Computed values

Within GGA-PBEsol, ordered CdS0.25Se0.5Te0.25 (Pm, no. 6) is found to have an incompressibility of 50 GPa.
Within GGA-PBEsol, ZrTiO4 (Cm) (+1% biaxial strain in the (001) plane) is found to have a maximum first-shell bond length around oxygen of 2.413 Å and a strain component in the direction normal to (001) of -0.796 %.
LaMn2Si2 (I4/mmm, no. 139) (-1.5% biaxial strain in the (001) plane) was studied in GGA-PBEsol, where its magnetic moment per atom equals 0.65 μB/atom. Measurements on LaMn2Si2 (I4/mmm) find a net moment of 0.688 μB/atom (give or take 0.08, the ferromagnetic component of a canted order, at 3 K, by neutron diffraction, on a powder).
ordered MgSn0.25Ge0.25Si0.5N2 (P1, no. 1) was studied in r²SCAN, where its harmonic average of the effective mass of holes over crystal directions equals 1.718 m₀.
Within GGA-PBEsol, wolframite-type O4ScTa (-4.5% biaxial strain in the (001) plane) is found to have a calculated E_g^dir of 3.989 eV.
Within PET-OMat-S (machine-learned potential), GaIn2N3 (Cm, no. 8) is found to have an average volume per atom of 14.5 Å³/atom.
Within PET-OMat-S (machine-learned potential), IrPt3Al4 (Pm) is found to have a lowest optical phonon frequency at Γ (imaginary shown as negative) of 70.52 cm⁻¹.
Within GGA-PBEsol, F2Fe2OS2Sr2 (I4/mmm, no. 139) (spins alternating (101) planes) (remark: doubtful: it includes the strain energy of another functional's geometry) is found to have a total energy with respect to the ferromagnetically initialised solution of 42.66 meV per Fe atom.
HfVCN (R3m) was studied in PET-MAD-S 1.6 (machine-learned potential), where its elastic stiffness constant C44 equals 183.6 GPa, its Hill-averaged Poisson ratio equals 0.237, its isotropic aggregate V_P equals 6.784 km/s, its polycrystalline transverse sound velocity equals 3.983 km/s and its elastic Debye temperature θ_D equals 602.0 K.
Br2CaIRb (Pmma, no. 51) (-2.4% uniaxial strain along [001]) was studied in HSE06@PBE, where its calculated band gap equals 4.50 eV.
A 2D sheet of GeTe3W was studied in GGA-PBE (remark: doubtful: the gap is so narrow that the bands may be crossed or inverted), where its calculated band gap equals 0.14 eV.
BaCl2O2Zr (P4mm, no. 99) (at 16 GPa) was studied in GGA-PBE, where its electron band mass equals 0.76 m₀.
Within GGA-PBE, cubic perovskite KMgF3 (Pm-3m) (+2.4% biaxial strain in the (001) plane) is found to have a calculated E_g^dir of 7.049 eV.
Ag3AsLi3Sb (P3m1, no. 156) was studied in GGA-PBEsol, where its average volume per atom equals 18.4 Å³/atom.
ClNPt2 (P-4m2, no. 115) was studied in GGA-PBEsol, where its enthalpy of formation equals 0.29 eV per atom.
Se5TaV (P2/m, no. 10) was studied in HSEsol, where its calculated band gap equals 0.00 eV.
Al (Fm-3m) was studied in GGA-PBE, where its elastic stiffness constant C44 equals 35.49 GPa, its Hill-averaged Poisson ratio equals 0.313, its isotropic aggregate V_P equals 6.681 km/s, its polycrystalline transverse sound velocity equals 3.488 km/s and its elastic Debye temperature θ_D equals 457.2 K. Experimentally, it has a C44 of 28 GPa (fcc), a Poisson's ratio of 0.34, a longitudinal speed of sound of 6320 m/s (acoustic wave velocities), a transverse speed of sound of 3.13 km/s and a Debye temperature of 398 K (fcc).
Al2LaO6Y (I-42m, no. 121) was studied in GGA-PBE, where its average volume per atom equals 10.8 Å³/atom.
Within LAK, ordered Si0.5Ge0.25Sn0.25 (P-4m2, no. 115) (remark: without LO-TO splitting) is found to have a highest Γ-point phonon frequency of 383 cm⁻¹.
HfO3Zn (R3c, no. 161) (-1% biaxial strain in the (11-20) plane) was studied in GGA-PBE, where its average volume per atom equals 11.7 Å³/atom.
Within PW91, AgCl5K4 (Immm, no. 71) is found to have an electron band mass of 0.56 m₀.
CoMn2Ni (P4/mmm, no. 123) was studied in GGA-PBEsol, where its electronic density of states near the Fermi level (within about 0.2 eV) equals 0.861 states/eV per atom, its average Fermi velocity equals 2.557 10⁵ m/s, its spin polarization around the Fermi energy equals 40.51 % and its largest local spin magnetic moment μ_spin equals 3.173 μB.
Si2N2O (Cmc21) (+1% biaxial strain in the (001) plane) was studied in GGA-PBEsol, where its lattice parameter a equals 9.020 Å, its b lattice parameter equals 5.576 Å, its cell parameter along the c axis equals 4.853 Å, its density ρ equals 2.726 g/cm3, its average nearest-neighbor distance ⟨d_NN⟩ equals 1.675 Å and its shortest center-to-vertex distance in the Si coordination polyhedron equals 1.639 Å. As measured, Si2N2O (Cmc21) has a = 8.843, b = 5.473, c = 4.835 Å (on the paper's own axes). As measured, unstrained Si2N2O (orthorhombic, Cmc21) has a density of 2.81 g/cm³ (theoretical density).
AsBrHg2 (P3m1, no. 156) was studied in SevenNet-0 (machine-learned potential), where its enthalpy of formation equals -0.09 eV per atom.
hcp Ir (P63/mmc) (+1.5% biaxial strain in the (11-20) plane) was studied in WC, where its electronic density of states near the Fermi level (within about 0.2 eV) equals 1.245 states/eV per atom.
Within HSE06@PBE, ordered Ge0.25Si0.75O2 (Immm, no. 71) (+2.25% biaxial strain in the (001) plane, other dimensions held) is found to have a calculated E_g^dir of 5.252 eV.
Within GGA-PBEsol, NiPt3Si4 (P21/m, no. 11) is found to have a lattice parameter a of 5.450 Å, a b lattice parameter of 3.536 Å, a cell parameter along the c axis of 11.74 Å, a density ρ of 11.11 g/cm3, an average nearest-neighbor distance ⟨d_NN⟩ of 2.365 Å and a cell angle beta (conventional cell) of 90.21 deg.
As2B3N2Sb (P3m1, no. 156) was studied in PET-OMAD-S (machine-learned potential) (remark: without LO-TO splitting), where its highest Γ-point phonon frequency equals 948 cm⁻¹.
In3PAsBi (Pm) (+1.6% biaxial strain in the (001) plane) was studied in r²SCAN, where its calculated band gap equals 0.00 eV.
AsClCuGa (R3m, no. 160) was studied in PBE+D3(BJ), where its enthalpy of formation equals -0.05 eV per atom.
Within r²SCAN, demicheleite-(Cl) (BiClS) (-0.5% biaxial strain in the (001) plane) is found to have a calculated E_g^dir of 2.286 eV. Experimentally, unstrained BiClS (Pnma) has a band gap of 1.9 eV (powder).
AlCuO2 (Pna21, no. 33) (+3% biaxial strain in the (010) plane) was studied in PW91, where its calculated band gap equals 0.71 eV.